Calculated properties

ZrSnO4 [Cmmm], 1/1 superlattice | r²SCAN | volume: 12.6 Å3/atom
FeCoNi2 [Pmm2] | EAM (force field) | volume: 11.1 Å3/atom
Hf2Ti2PdCu [Cmmm], 1/1 superlattice | r²SCAN | volume: 17.4 Å3/atom
Ti3Ge [Pm-3n] | r²SCAN | volume: 16.0 Å3/atom
Nb2RuPt3 [R-3m] | PET-OMat-S (machine-learned potential) | volume: 16.5 Å3/atom
AlB2 [P6/mmm] | PET-OMAD-S (machine-learned potential) | volume: 8.5 Å3/atom
Ta2NiRh [Pmm2], 1/1 superlattice | MACE-MPA-0 (machine-learned potential) | volume: 15.2 Å3/atom
AgGaS2 [P-4m2] | SevenNet-0+D3(BJ) (machine-learned potential) | volume: 21.2 Å3/atom; vs measured: AgGaS2 (I-42d): volume 21.30 Å³/atom (diffraction)